Computed values

formula & symmetry & method & atomic volume [Å³/atom] & expt. \\
\hline
Hf5N5O2 & C2/m & r²SCAN & 11.5 & - \\
chalcopyrite lithium indium telluride & - & PBEsol & 32.4 & - \\
Nb2TaCN2 & Amm2 & MACE-MPA-0 (machine-learned potential) & 11.2 & - \\
ZnWO4 & P2/c & CHGNet 0.3.0 (machine-learned potential) & 11.6 & volume 11.07 Å³/atom (293 K, diffraction) \\
smithsonite (zinc carbonate) & - & PBEsol+D3(BJ) & 9.3 & volume 9.39 Å³/atom (diffraction) \\
SnZrSi2O8 & Pmmm & PBEsol & 10.4 & - \\
Ge5STe4 & Cm & PET-OMat-S (machine-learned potential) & 27.1 & - \\
NbTaC2 & P4/mmm & PBE & 11.1 & - \\
cubic tin telluride & - & PBEsol & 30.9 & volume 31.11 Å³/atom (diffraction) \\
TiTaSi2 & Immm & MACE-MPA-0 (machine-learned potential) & 15.1 & - \\
ZrTiS4 & P2_12_12 & WC & 20.1 & - \\
BaNi2As2 & C2/m & PBE & 20.5 & - \\
Ca2PtZn & Amm2 & BLYP & 25.8 & - \\
In4Ga2AsP5 & Cm & r²SCAN & 24.2 & - \\
Zn4SnSiO8 & F-43m & r2SCAN+D3(BJ)-ATM & 10.6 & - \\
Al5PAs3Sb & R3m & PET-MAD-S 1.6 (machine-learned potential) & 23.6 & - \\